Within r²SCAN+D3(BJ), zinc-blende BeS (F-43m) (-1% biaxial strain in the (111) plane) is found to have a computed smallest direct gap of 6.013 eV.

Within GLLB-SC, Zn₂CaPCl₃ (Pm, monoclinic) (in the unit cell of CaZn₂PBr₃) is found to have a computed smallest direct gap of 3.672 eV.

Within HSE06 hybrid DFT, GaB₄As₃PSb (P1, triclinic) (-0.8% axial strain in the [100] direction) is found to have a computed smallest direct gap of 2.443 eV.

GaAlTe₃ (Cc, monoclinic) (-1% equibiaxial strain in (100)) was studied in mTASK, where its computed smallest direct gap equals 1.609 eV.

Within HSE06 hybrid DFT, MgSnO3 (R32) is found to have a computed smallest direct gap of 4.200 eV.

Within HSE06 hybrid DFT, Al₂InNAs₂ (I4̄m2, tetragonal) (+3% equibiaxial strain in (001)) is found to have a computed smallest direct gap of 0.723 eV.

Within TASK, Sr3Ca3GeS8 (R-3m) is found to have a computed smallest direct gap of 1.531 eV.

Within HSE06 hybrid DFT, Na2OsZnC6N6 (Fm-3m) is found to have a computed smallest direct gap of 3.942 eV and a median energy of the optical transitions of 9.429 eV.

CdCu₂SiSSe₃ (Cm, monoclinic) (+1.6% strain along the [100] axis, no transverse cell relaxation) was studied in DFT (PBEsol), where its computed smallest direct gap equals 0.440 eV.

Within AM05, Al₂SrS₄ (Cccm, orthorhombic) (in the unit cell of SrAl₂Se₄) is found to have a computed smallest direct gap of 3.386 eV.

SrCa3O4 (Pm-3m) was studied in HSE06 hybrid DFT, where its computed smallest direct gap equals 5.022 eV.

alpha-GeTe (R3m, rhombohedral) (at a pressure of 1 GPa) was studied in TPSS, where its computed smallest direct gap equals 0.598 eV.

AlPSnS (P3m1, trigonal) was studied in DD-RSH-CAM, where its computed smallest direct gap equals 1.961 eV.

Within B3LYP, CdCu₂SiS₃Se (Cm, monoclinic) is found to have a computed smallest direct gap of 2.402 eV.

Within DFT-LDA, ordered Sc₀.₂₅Al₀.₇₅N (P3m1, trigonal) (-0.5% equibiaxial strain in (0001)) is found to have a computed smallest direct gap of 2.951 eV.

LiK₂Sb (F4̄3m, cubic) was studied in HSE06 hybrid DFT, where its computed smallest direct gap equals 1.659 eV and its hole mass (harmonic mean over directions) equals 0.406 m_e.

ordered Ga₀.₅Al₀.₅N (P3m1, trigonal) (-1.2% equibiaxial strain in (101̄0)) was studied in DFT (PBEsol), where its computed smallest direct gap equals 2.898 eV.

ScCsS₂O₈ (P3̄m1, trigonal) was studied in RS-DDH, where its computed smallest direct gap equals 8.443 eV.

Mg₄Sb₂O (I4/mmm, tetragonal) was studied in MS-PBEl, where its computed smallest direct gap equals 0.978 eV.

In₂AgAsS₂ (I4̄m2, tetragonal) (at a pressure of 2 GPa) was studied in evGW@r²SCAN, where its computed smallest direct gap equals 0.769 eV.

Within r²SCANh, CdMgSeTe (R3m, rhombohedral) is found to have a computed smallest direct gap of 2.004 eV.

Within r²SCAN50, CdRbP (P6₃/mmc, hexagonal) is found to have a computed smallest direct gap of 3.131 eV.

Within DFT-LDA, Bi₂SO₆ (C2/c, monoclinic) is found to have a computed smallest direct gap of 2.836 eV.

AgCaSeCl (R3̄m, rhombohedral) (-1.5% equibiaxial strain in (0001)) was studied in revPBE0, where its computed smallest direct gap equals 3.356 eV.

Within DD-r²SCANH, NiCaF₆ (R3̄, rhombohedral) (+4.5% axial strain in the [11̄00] direction) is found to have a computed smallest direct gap of 6.776 eV.

GaInSc₂N₄ (C2/m, monoclinic) was studied in HSE06 hybrid DFT, where its computed smallest direct gap equals 3.028 eV.

Within M06, GaAl2As2P (I-4m2) is found to have a computed smallest direct gap of 2.832 eV.

Al₃BP₄ (R3m, rhombohedral) was studied in DFT (PBEsol), where its computed smallest direct gap equals 1.122 eV.

Within DFT (PBEsol), Zn₂MgO₃ (I4/mmm, tetragonal) (+0.8% equibiaxial strain in (001)) is found to have a computed smallest direct gap of 2.591 eV. In experiments on Zn2MgO3 (alloy, P63mc), the band gap is 3.99 eV (film, optical transmission).

Within HSE06 hybrid DFT, SnZnAu₂STe₃ (Cm, monoclinic) (remark: doubtful) is found to have a computed smallest direct gap of 0.400 eV.

Within WC, Al₂In₂N₃As (C2, monoclinic) (remark: doubtful: the gap is so narrow that the bands may be crossed or inverted) is found to have a computed smallest direct gap of 0.085 eV.

Within GW (G0W0 from HSE06), In2GaP2Sb (I-4m2) (at 2 GPa) is found to have a computed smallest direct gap of 1.113 eV.